GLLB-SC predicts that monoclinic disilver carbonate (uniaxial strain ε = -2.4% along [010]) has a hole mass (harmonic mean over directions) of 1.184 m_e.

GW (G₀W₀@LDA) gives Hf2SSe3 (P3m1) a calculated band gap of 0.74 eV. Experiment gives Hf2SSe3 (alloy, P-3m1) a band gap of 1.35 eV (300 K, optical absorption edge).

HSEsol predicts that scandium orthotantalate (C2/c) has a calculated smallest direct gap of 5.365 eV.

PBE gives ScInN2 (P-3m1) (ε = +2.4% along [0001], all other strain components zero) (remark: without LO-TO splitting) a top optical phonon of 591 cm⁻¹.

PET-MAD-S 1.6 (machine-learned potential) predicts that Ta3Nb2Ru5 (P4/mmm) (ε_biax = -2% in the (110) plane) (remark: doubtful: it relaxed to a cell whose proportions differ from the given one's by over 8%) has a volume of 15.5 Å³ per atom.

MACE-MPA-0 (machine-learned potential) predicts that In2NP (P-4m2) (remark: without LO-TO splitting) has a top optical phonon of 403 cm⁻¹.

PBE predicts that BaIn2SbP (P63mc) has a mean electron mass of 0.29 electron masses.

PBEsol predicts that WMn (Pm-3m) (remark: doubtful) has a density of states at the Fermi level of 1.497 states/eV per atom and a mean Fermi velocity of 3.053 10⁵ m/s.